- Pd7Cu (Fm-3m): EAM (force field) mean atomic volume 14.4 A^3/atom
- skippenite (Bi2Se2Te), under 3 GPa pressure: PET-MAD-S 1.6+D3(BJ) (machine-learned potential) mean atomic volume 28.6 A^3/atom; vs experiment: Bi2Se2Te (R-3m) at ambient pressure: volume 29.43 Å³/atom (diffraction)
- full-Heusler AlFe2Ta, ε_biax = +1.6% in the (110) plane: mBEEF mean atomic volume 12.7 A^3/atom
- RbGeH3 (P21/m): N12 mean atomic volume 19.0 A^3/atom